| compound | space group | case | theory | atomic volume [Å3/atom] | experiment |
|---|---|---|---|---|---|
| AgInPBr | P2/m, No. 10 | - | r²SCAN | 23 | - |
| Au2Pb | Fd-3m, No. 227 | biaxially strained by +1% in the (001) plane | PBEsol | 21 | unstrained Au2Pb (Fd-3m): volume 20.75 Å³/atom (diffraction) |